tetragonal LaOCl [P4/nmm] was studied in revPBE+D3, where its atomic volume equals 19.3 Å³ per atom. In experiments on it, the volume is 19.47 Å³/atom (293 K, diffraction). Within HSE06+D3, L21 AlTiCo$_2$ is found to have an atomic volume of 12.0 Å³ per atom. Within GGA-PBE, demicheleite-(I) (bismuth sulfoiodide) [Pnma, orthorhombic] (remark: it relaxed far from the starting structure) is found to have an atomic volume of 35.1 Å³ per atom. As measured, it has a volume of 29.62 Å³/atom (diffraction). Ga$_3$SmK$_3$B$_{12}$S$_{12}$I [P6$_3$22, hexagonal] was studied in GGA-PBE, where its atomic volume equals 21.6 Å³ per atom. When it is measured, the volume is 21.05 Å³/atom (293 K, diffraction). Within vdW-DF2, BiTeCl [P63mc] is found to have an atomic volume of 36.9 Å³ per atom. rhombohedral silver tantalate [R3c, rhombohedral] was studied in vdW-DF3-opt2, where its atomic volume equals 12.2 Å³ per atom. As measured, AgTaO3 (R3c) has a volume of 12.10 Å³/atom (diffraction). Within r2SCAN-L, C15 ytterbium dialuminide is found to have an atomic volume of 19.7 Å³ per atom. LaNi [Cmcm] was studied in GGA-PBE, where its atomic volume equals 23.1 Å³ per atom.